DFT results

## manganese palladium oxide MnPdO4 (C2/m), neutral O monovacancy (V(O)) (next to 1 Mn and 2 Pd), 36 atoms per supercell
RS-DDH results
remark: not the ground state
calculated width of the largest electronic gap close to E_F: 1.333 eV
calculated energy gap between occupied and unoccupied states: 1.333 eV
net μ_spin per cell: 18 μB
maximum spin magnetic moment on a single atom: 2.817 μB

## ordered AlAs0.6Sb0.4 (R3m), substitutional P on the As site (P(As)) (site 1 of 3), 1 out of 21
DFT-HSE06 results
calculated width of the largest electronic gap close to E_F: 1.337 eV
calculated energy gap between occupied and unoccupied states: 1.337 eV

## ordered GaAs0.75Sb0.25 (Pmm2), substitutional Ge on the As site (Ge(As)) (site 1 of 2), 1 out of 12
DFT-HSE06 results
calculated width of the largest electronic gap close to E_F: 0.766 eV
calculated energy gap between occupied and unoccupied states: 0.000 eV
expt.: GaAs0.75Sb0.25 (alloy, F-43m): band gap = 1.08 eV (film, 300 K, photoemission)

## Ba2SeTe (R-3m), Bi substituting for Te, 1 in 7
mTASK results
calculated width of the largest electronic gap close to E_F: 2.399 eV
calculated energy gap between occupied and unoccupied states: 0.000 eV

## BeZn3Se4 (P-43m), Sb substituting for Zn, 1 in 12
DD-r²SCANH results
remark: doubtful
calculated width of the largest electronic gap close to E_F: 1.521 eV

## indium gallium aluminum phosphide InGaAl2P4 (I-42m), substitutional Zn on the Al site (Zn(Al)), 1 out of 16
DFT-r2SCAN results
calculated width of the largest electronic gap close to E_F: 1.906 eV
calculated energy gap between occupied and unoccupied states: 0.000 eV

## Cs4Au2AsBi (Amm2)
AM05 results
calculated width of the largest electronic gap close to E_F: 0.899 eV
calculated energy gap between occupied and unoccupied states: 0.899 eV

## ordered HfS1.6Se0.4, neutral Hf monovacancy (V(Hf)) (next to 4 S and 2 Se) in a sheet, 30 atoms per supercell
DFT-PBEsol results
remark: doubtful: the moment doesn't fit the electron count, so bands are partly filled on this k-mesh
calculated width of the largest electronic gap close to E_F: 0.929 eV
calculated energy gap between occupied and unoccupied states: 0.000 eV

## Ga2S2Te (I41md)
HSE12s results
calculated width of the largest electronic gap close to E_F: 3.039 eV
calculated energy gap between occupied and unoccupied states: 3.039 eV

## β-GaS
HSE06+D3(BJ) results
calculated width of the largest electronic gap close to E_F: 2.424 eV
calculated energy gap between occupied and unoccupied states: 2.424 eV
expt.: band gap = 2.5 eV

## barium zirconium titanium oxide Ba2ZrTiO6 (P4mm)
DFT-HSE06 results
calculated width of the largest electronic gap close to E_F: 3.981 eV
calculated energy gap between occupied and unoccupied states: 3.981 eV
expt.: Ba2ZrTiO6 (alloy, Pm-3m): band gap = 3.3 eV (diffuse reflectance)

## WMoSeTe3, neutral W monovacancy (V(W)) in a sheet, 36 atoms per supercell
DFT-HSE06 results
calculated width of the largest electronic gap close to E_F: 0.332 eV

## ordered ZnSe0.25Te0.75 (Pmm2), neutral Te monovacancy (V(Te)) (site 2 of 2), 32 atoms per supercell
DFT-HSE06 results
calculated width of the largest electronic gap close to E_F: 2.194 eV
calculated energy gap between occupied and unoccupied states: 2.194 eV

## Rb2ThPbS4 (P2/m), Sn substituting for Pb, 1 in 4
DFT-r2SCAN results
calculated width of the largest electronic gap close to E_F: 1.934 eV
calculated energy gap between occupied and unoccupied states: 1.934 eV

## wolframite-type ScTaO4 (P2/c), substitutional Al on the Sc site (Al(Sc)), 1 out of 4
DFT (LDA) results
calculated width of the largest electronic gap close to E_F: 3.760 eV
calculated energy gap between occupied and unoccupied states: 3.760 eV

## NbSi7N8O4 (P1), far configuration
DFT-r2SCAN results
remark: doubtful: the cell isn't fully relaxed
calculated width of the largest electronic gap close to E_F: 2.372 eV
calculated energy gap between occupied and unoccupied states: 0.770 eV

## SrO4Cl2, neutral O monovacancy (V(O)) in a sheet, 28 atoms per supercell
DFT-PBEsol results
calculated width of the largest electronic gap close to E_F: 2.647 eV
calculated energy gap between occupied and unoccupied states: 2.647 eV

## hafnium lead oxide HfPb5O8 (P1), middle dopant–dopant configuration
DFT-HSE06 results
remark: doubtful: the cells may differ in a second way, such as a distortion that only some of them made, so their differences needn't come from the stated change
calculated width of the largest electronic gap close to E_F: 2.365 eV
calculated energy gap between occupied and unoccupied states: 2.365 eV

## intermetallic RbK2Bi (Fm-3m), substitutional Sr on the Rb site (Sr(Rb)), 1 out of 8
TASK results
calculated width of the largest electronic gap close to E_F: 0.890 eV
calculated energy gap between occupied and unoccupied states: 0.816 eV

## Sr2YAsO6 (R-3)
r²SCAN+D3(BJ) results
calculated width of the largest electronic gap close to E_F: 4.648 eV
calculated energy gap between occupied and unoccupied states: 4.648 eV

## SnSb2Te4 (R-3m), substitutional Nb on the Sn site (Nb(Sn)), 1 out of 4
DFT-HSE06 results
calculated width of the largest electronic gap close to E_F: 0.385 eV
calculated energy gap between occupied and unoccupied states: 0.385 eV
net μ_spin per cell: 3 μB
maximum spin magnetic moment on a single atom: 2.163 μB

## K2AsHF6 (P1)
DD-r²SCANH results
calculated width of the largest electronic gap close to E_F: 9.993 eV
calculated energy gap between occupied and unoccupied states: 9.993 eV

## In3Al3P5Sb (Pm)
DFT (LDA) results
calculated width of the largest electronic gap close to E_F: 0.254 eV
calculated energy gap between occupied and unoccupied states: 0.254 eV

## MgP2H10O10 (P-1), substitutional Ge on the P site (Ge(P)), 1 out of 4
DFT (LDA) results
calculated width of the largest electronic gap close to E_F: 4.182 eV
calculated energy gap between occupied and unoccupied states: 0.343 eV